DFT results

Calculations on Ba3TiO5 [I4/mcm] with r2SCAN yield an E_f of -3.2 eV per atom.
Calculations on LiTl4GaO4 [I-4] with r2SCAN yield an E_f of -1.2 eV per atom.
With r2SCAN, we obtain for B33 HfNi [Cmcm] (no spin) an E_f of -0.5 eV per atom. Experiment gives HfNi (Cmcm) a formation enthalpy of -96.7 kJ/mol, or -0.501 eV per atom (by direct synthesis calorimetry).
With r2SCAN, we obtain for ScCo2Al [Fm-3m] an E_f of -0.4 eV per atom.
Calculations on Au3BiI4Br2 [P-1, triclinic] with r2SCAN+rVV10 yield an E_f of -0.3 eV per atom.
Calculations on CdNi4Gd [F-43m, cubic] with r2SCAN yield an E_f of -0.3 eV per atom.
Calculations on Be7B2Se10 [C2, monoclinic] with r2SCAN yield an E_f of -0.7 eV per atom.
With r2SCAN+rVV10, we obtain for Cs4Cd2I3Br5 [P1] an E_f of -1.5 eV per atom.
With HSE06, we obtain for HfLiCsF6 [P312, trigonal] an E_f of -3.6 eV per atom.
With r2SCAN, we obtain for BeTa2B6 [P6/mmm, hexagonal] an E_f of -0.4 eV per atom.
Calculations on TiLi5P3 [C2/c, monoclinic] with r2SCANh yield an E_f of -0.9 eV per atom.
Calculations on GaLi2BSe4 [I-4, tetragonal] with HSE06 yield an E_f of -0.8 eV per atom.
With r2SCAN, we obtain for PdLi2Si [F-43m, cubic] an E_f of -0.5 eV per atom.
With r2SCAN+rVV10, we obtain for CrCs4P2Cl [I4/m, tetragonal] an E_f of -0.8 eV per atom.
Calculations on Mo2HgF6 [Fm-3m, cubic] with r2SCAN yield an E_f of -2.2 eV per atom.
With r2SCAN, we obtain for cubic perovskite PbRbF3 an E_f of -2.6 eV per atom.
With r2SCAN, we obtain for LuZr2N2 [P-3m1] an E_f of -1.5 eV per atom.
Calculations on V4Ta4Ba11O31 [R-3m, rhombohedral] with r2SCAN yield an E_f of -3.2 eV per atom.
Calculations on PH5F2 [P-42_1m, tetragonal] with r2SCAN+D4 yield an E_f of -0.9 eV per atom.
With PBE, we obtain for RuMnAs [P-62m, hexagonal] an E_f of -0.2 eV per atom.
Calculations on ReRuBr6 [P-31m, trigonal] with r2SCAN+rVV10 yield an E_f of -0.4 eV per atom.
With r2SCAN+U, we obtain for PtCoPr2O6 [P2_1/c, monoclinic] an E_f of -2.4 eV per atom.
Calculations on PbBaF4 [P4/nmm, tetragonal] with HSE06+D3 yield an E_f of -3.2 eV per atom.
Calculations on IrAgF8 [P4/nmm, tetragonal] with PBE yield an E_f of -1.4 eV per atom.
With r2SCAN, we obtain for PdBa2H4 [P2_1/m, monoclinic] an E_f of -0.6 eV per atom.
With r2SCAN, we obtain for Zr2RuPtSb2 [I-42d] an E_f of -1.0 eV per atom.
Calculations on LaOsTcO6 [P-31c] with r2SCAN yield an E_f of -2.1 eV per atom.
Calculations on TiTa2V6 [I41/amd] with PBE yield an E_f of 0.0 eV per atom.
Calculations on Sn3Pd2CoY3 [P-62m, hexagonal] with r2SCAN yield an E_f of -0.8 eV per atom.
Calculations on cubic perovskite MgCsF3 with r2SCAN yield an E_f of -3.5 eV per atom.
Calculations on Pb2Lu [I4/mmm, tetragonal] with r2SCAN yield an E_f of -0.2 eV per atom.
Calculations on Ti6K2O12S [C2/m, monoclinic] with r2SCAN+rVV10 yield an E_f of -3.1 eV per atom.